Calculated properties

crystal & space group & case & experimental value & theory & remark & result \\
\hline
rhombohedral ordered Mg0.5Zn0.5Se & R-3m & -3.6% biaxial strain in the (10-10) plane & - & HSE & - & theoretical E_gap 1.09 eV \\
AgCu2PS4 & Pmn21 & -0.8% biaxial strain in the (001) plane & - & r²SCAN & - & lowest zone-centre optic mode frequency (negative when imaginary) 39.77 1/cm; ε_∞ (isotropic average) 7.851; directionally averaged long-wavelength refractive index 2.802 \\
rhombohedral Ba2In3Ge & R-3m & - & - & GGA-PBEsol & - & atomic volume 28.1 A^3/atom \\
tetragonal Sc2ZrIn & P4/mmm & +2% biaxial strain in the (001) plane & - & r²SCAN & - & lowest zone-centre optic mode frequency (negative when imaginary) 112.2 1/cm \\
HfNi2Si2 & I4/mmm & on the lattice of TiNi2Si2 & - & GGA-PBEsol & - & lowest zone-centre optic mode frequency (negative when imaginary) 150.3 1/cm \\
TaWVC3 & R3 & - & - & vdW-DF2 & - & DOS within ~0.2 eV of E_F 0.869 states/eV per atom \\
orthorhombic Cr2InB2 & Cmmm & - & - & vdW-DF & - & DOS within ~0.4 eV of E_F 0.757 states/eV per atom \\
tetragonal CaCo2Ge2 & I4/mmm & - & a = 4, c = 10.33 Å & GGA-PBEsol & - & a-axis length 3.912 angstrom; length of lattice vector c 10.21 angstrom; density 6.441 g/cm^3; nearest-neighbor distance averaged over all atoms 2.458 angstrom \\
monoclinic Cd5ZnS4Se2 & Cm & - & - & PET-OMat-S (machine-learned potential) & - & atomic volume 26.3 A^3/atom \\
orthorhombic Rb2AgBi & Cmcm & - & - & PET-OMat-S (machine-learned potential) & - & lowest zone-centre optic mode frequency (negative when imaginary) 29.43 1/cm \\
zinc-blende BeSe & F-43m & +1% biaxial strain in the (001) plane, other dimensions held & - & PET-OMat-S (machine-learned potential) & - & energy relative to the unstrained structure 1.791 meV/atom; mean in-plane stress (negative in compression) 1.642 GPa \\
monoclinic SnPtS2Te2 & P2/m & -3.6% uniaxial strain along [100] & - & LDA & doubtful: it relaxed to a cell whose proportions differ from the given one's by over 8% & atomic volume 23.1 A^3/atom \\